DFT results

compound; space group; system; measured; functional; remark; result
half-Heusler HfPtGe; -; -; -; rSCAN; -; formation energy -1.05 eV/atom
3R-molybdenum(IV) selenide; -; +2.4% biaxial (0001) strain at constant perpendicular cell length; -; CHGNet 0.3.0+D3(BJ) (machine-learned potential); -; "energy relative to the unstrained cell 14.63 meV/atom; mean in-plane stress, positive in tension 4.445 GPa"
V3CN2; Amm2; -; -; MACE-MPA-0 (machine-learned potential); without LO-TO splitting; highest zone-center phonon frequency 626 cm-1
WCu3; #221; -; -; DFT-r2SCAN; doubtful; resistivity times mean free path, ρλ (mean over directions) 8.483 10⁻¹⁶ Ω m²
YNbO4; I41/amd; -; -; HSE06+BSE; -; "binding energy of the lowest direct exciton 1.025 eV; energy of the lowest bright exciton 4.846 eV; refractive index at 589 nm with excitons 2.000"
LiAgGa2Se3Te; #1; -; -; DFT-r2SCAN; -; hole mass (harmonic mean over directions) 0.410 m_e
silver tetrachloroaurate; #15; (001) biaxial strain, ε = +1%; AgAuCl4 (C2/c): b = 4.101 Å (on the paper's own axes); r²SCAN+D3(BJ); -; "lattice constant a 12.55 Å; lattice constant b 4.108 Å; lattice constant c 12.98 Å; density 5.056 g/cm³; mean distance to the nearest neighbour 2.372 Å; shortest distance from Au to its first shell of neighbours 2.306 Å"
ordered Mg0.5Zn0.5O; #141; (001) biaxial strain, ε = -1.5%; -; PET-MAD-S 1.6+D3(BJ) (machine-learned potential); -; volume 9.3 Å³/atom
ordered Ga0.5Al0.5P0.75Sb0.25; #160; -; -; DFT-PBEsol; -; "elastic constant C44 35.15 GPa; Poisson's ratio (Hill average) 0.268; Vickers hardness (empirical estimate) 5.973 GPa; longitudinal speed of sound in a polycrystal 5.728 km/s; transverse speed of sound in a polycrystal 3.224 km/s; elastic Debye temperature 379.6 K"
TaMn4Pt; #216; -; -; MS0; -; volume 12.1 Å³/atom
MgBeSe2; P-4m2; -; -; GW (G0W0@r²SCAN); -; calculated band gap 4.28 eV
T2-MgAl2C2; -; -; -; PET-OMAD-S (machine-learned potential); without LO-TO splitting; highest zone-center phonon frequency 642 cm-1
NbSeS4; #15; -; -; r²SCAN+D3(BJ); -; "density of states within about 0.4 eV of the Fermi level 0.312 states/eV per atom; highest zone-centre vibration of the computed cell 421.9 cm⁻¹"
ferruccite (NaBF4); Cmcm; at 4.5 GPa; -; DFT-r2SCAN; -; lowest optical phonon at the zone centre (negative if imaginary) 30.47 cm⁻¹
SnY3C; #221; -; -; DFT-r2SCAN; -; volume 23.3 Å³/atom
Sc2HfN; Immm; +2.4% biaxial strain in the (001) plane; -; optB88-vdW; -; "density of states within about 0.2 eV of the Fermi level 0.878 states/eV per atom; mean Fermi velocity 2.566 10⁵ m/s"
CdSnS3; Pnma; -; -; DFT-PBEsol; -; bulk modulus 71 GPa
WGe5C6; #21; -; -; DFT-r2SCAN; -; formation energy 0.53 eV/atom
PbInN; P4/nmm; -; -; DFT-PBEsol; -; volume 19.8 Å³/atom
Ba2CdO3; #71; -; -; MACE-MPA-0 (machine-learned potential); -; volume 19.0 Å³/atom
Lu3InC2F4; Cm; -; -; r²SCAN+D3(BJ); doubtful: it includes the strain energy of another functional's geometry; formation energy -2.36 eV/atom
Cd2HgBe2Se5; R3m; on the lattice of Cd2HgBe2S5; -; DFT-HSE06; -; calculated smallest direct gap 1.665 eV
zinc zirconate; #148; -; -; DFT-r2SCAN; -; "density 5.829 g/cm³; mean distance to the nearest neighbour 2.039 Å; lattice constant a 5.364 Å; lattice constant c 14.03 Å; mean distance from the Zr site to its 6 nearest neighbours 2.113 Å"
Cu4SnSb; #123; -; -; DFT-PBEsol; -; formation energy 0.11 eV/atom